Simulation summary

rVV10 run on KSnFI2 (P21/m), +3% biaxial strain in the (001) plane finished: energy relative to the unstrained cell = 3.710 meV/atom, mean in-plane stress, positive in tension = 0.558 GPa
r2SCAN run on BiInO2S (P4mm) finished: electron effective mass = 0.34 m_e
PET-OMAD-S (machine-learned potential) run on Sc2GeS (R-3m, rhombohedral) finished: bulk modulus = 85 GPa
LDA run on La2SbSe (P4/mmm, tetragonal) finished: bulk modulus = 71 GPa
PET-OMat-S (machine-learned potential) run on PdIr7Si4 (I-42m, tetragonal) finished: bulk modulus = 238 GPa
r2SCAN run on BeCu2SnTe4 (I-4, tetragonal) finished: volume = 27.1 Å³/atom
r²SCAN+D3(BJ)-ATM+SOC run on In6P2As3Sb (P-4m2, tetragonal) finished: volume = 28.2 Å³/atom
r2SCAN run on SrNi2Cu3 (P6/mmm), on the lattice of SrNi2Zn3 finished: magnetic moment = 0.01 μB/atom
r2SCAN run on Pt2PdGa (Fmmm) finished: density of states within about 0.4 eV of the Fermi level = 0.577 states/eV per atom
r2SCAN run on Al2Se2Te (I41md) finished: electron effective mass = 0.43 m_e
r2SCAN run on Mn2CoZn (P4mm), -0.75% biaxial strain in the (100) plane finished: lowest optical phonon at the zone centre (negative if imaginary) = 167.2 cm⁻¹
SevenNet-0 (machine-learned potential) run on MgYIr2Ge2 (P-3m1, trigonal) finished: formation energy = -0.71 eV/atom
vdW-DF3-opt1 run on Zr2MoMg (P4/mmm) finished: density of states within about 0.2 eV of the Fermi level = 0.970 states/eV per atom, mean Fermi velocity = 3.180 10⁵ m/s
PBEsol run on AlBNP (P3m1, trigonal), -0.75% biaxial strain in the (0001) plane finished: energy relative to the unstrained cell = 1.815 meV/atom, mean in-plane stress, positive in tension = -3.368 GPa
PET-OMat-S+D3(BJ) (machine-learned potential) run on aluminum antimonide (AlSb) (F-43m, cubic), -1% biaxial strain in the (111) plane finished: volume = 28.7 Å³/atom [measured: unstrained AlSb (F-43m): volume = 28.86 Å³/atom (diffraction)]
PBEsol run on Sc2MoAl3 (R-3m, rhombohedral) finished: resistivity times mean free path, ρλ (in the basal plane) = 12.64 10⁻¹⁶ Ω m², resistivity times mean free path, ρλ (along c) = 14.19 10⁻¹⁶ Ω m², Poisson's ratio (Hill average) = 0.243, longitudinal speed of sound in a polycrystal = 6.992 km/s, transverse speed of sound in a polycrystal = 4.071 km/s, elastic Debye temperature = 515.6 K
HSE06 run on Ti4Ru3Al (P4/mmm, tetragonal) finished: calculated band gap = 0.00 eV
SG4 run on Y3RuAl3Si2 (P-62m, hexagonal) finished: lowest optical phonon at the zone centre (negative if imaginary) = 132.1 cm⁻¹
PET-MAD-S 1.6 (machine-learned potential) run on Cu2Ga2Se2TeS (C2, monoclinic) finished: volume = 22.3 Å³/atom
revTPSS run on HfTi2VN4 (P3m1, trigonal) finished: calculated band gap = 0.00 eV
r2SCAN run on La3SbTe2 (Immm, orthorhombic) finished: density = 6.347 g/cm³, mean distance to the nearest neighbour = 3.234 Å, lattice constant a = 4.609 Å, lattice constant b = 6.512 Å, lattice constant c = 13.84 Å, mean distance from the La site to its 6 nearest neighbours = 3.259 Å
r2SCAN run on Fr3CsCuBr3 (Amm2) finished: mean electronic relative permittivity = 2.930, long-wavelength refractive index (mean over directions) = 1.712
HISS run on Sr4As2ClBr (P2/m, monoclinic), +2% biaxial strain in the (100) plane finished: calculated band gap = 2.27 eV
LDA run on SnGeO2 (P4mm, tetragonal), -4.5% biaxial strain in the (001) plane finished: lowest optical phonon at the zone centre (negative if imaginary) = 134.3 cm⁻¹